In the lab, Ti (P63/mmc) shows a plasma energy of 2.52 eV (Drude fit by eye to infrared optical constants). Within MS-B86bl, α-Ti is found to have a density of states within about 0.4 eV of the Fermi energy of 1.206 states/eV per atom, a ħω_p (directional average) of 3.852 eV, a free-carrier plasma energy in the ab plane of 3.749 eV, an unscreened plasma frequency along c of 4.050 eV, a product of resistivity and electron mean free path, averaged over directions of 12.00 10⁻¹⁶ Ω m² and a ρ_0λ within the basal plane of 13.28 10⁻¹⁶ Ω m². Hg2MgTe6Zn3 in P3m1 was studied in r²SCAN, where its volume per atom equals 31.7 A^3/atom. ordered Sn0.1Si0.9 in I-4 was studied in GFN1-xTB (tight binding), where its hole effective mass (harmonic mean over directions) equals 0.274 m0, its arithmetic mean of the Voigt and Reuss shear moduli equals 43.45 GPa, its E_Hill equals 111.5 GPa, its elastic stiffness coefficient c11 equals 135.4 GPa and its elastic stiffness coefficient c12 equals 56.49 GPa. Within HSE06, Pb3SnSe4 in R-3m (-3% biaxial strain in the (0001) plane, other dimensions held) is found to have a theoretical energy gap of 0.00 eV. MgTl2SiS4 in I-42m was studied in PBEsol, where its CBM effective mass equals 0.29 m0. Within PBEsol, CuMgPt6 in Fm-3m is found to have a softest optical mode frequency at q = 0 (negative if unstable) of 76.19 1/cm, a λ of 0.388 and an electron mean free path at room temperature of 8.798 nm. YRu2P2 in I4/mmm (on the lattice of ScRu2P2) was studied in r²SCAN, where its theoretical energy gap equals 0.00 eV. Within HSE06, Bi3GaP4 in Pm (remark: doubtful: it includes the strain energy of another functional's geometry) is found to have a ΔH_f of 0.15 eV/atom.